chalcopyrite-type zinc germanium phosphide (biaxially strained by -0.5% in the (001) plane) was studied in DFT-PBEsol, where its total (electronic + ionic) dielectric constant equals 13.8. Experimentally, unstrained ZnGeP2 (chalcopyrite, I-42d) has a static permittivity of 11.48.

Within DFT-r2SCAN, S₃Sn₅Te₂ [C2/m] is found to have a ΔE_f of -0.33 eV atom⁻¹.

CdPb₃Se₄ [C2/m] (biaxially strained by -1.5% in the (010) plane) was studied in SevenNet-0 (machine-learned potential), where its atomic volume equals 28.0 Å³ per atom.

Li₂O₂Sr [P3̄m1] was studied in DFT-r2SCAN, where its electron effective mass m* equals 0.74 m0.

Within DFT-HSE06, NaO₈W₂Y [I4̄] is found to have an atomic volume of 12.7 Å³ per atom.

Within DFT-PBEsol, CoRh₅ [P4/mmm] is found to have an electronic DOS in a window of about ±0.4 eV centered on the Fermi energy of 1.378 states/eV per atom and a largest local spin magnetic moment μ_spin of 1.565 μ_B.

9R-barium ruthenate [R3̄m] was studied in DFT-r2SCAN, where its atomic volume equals 13.7 Å³ per atom. As measured, BaRuO3 (R-3m) has a volume of 13.78 Å³/atom (diffraction).

Within DFT-HSE06, As₃Ga₂In₄N₃ [Pmm2] is found to have a calculated E_gap of 0.00 eV.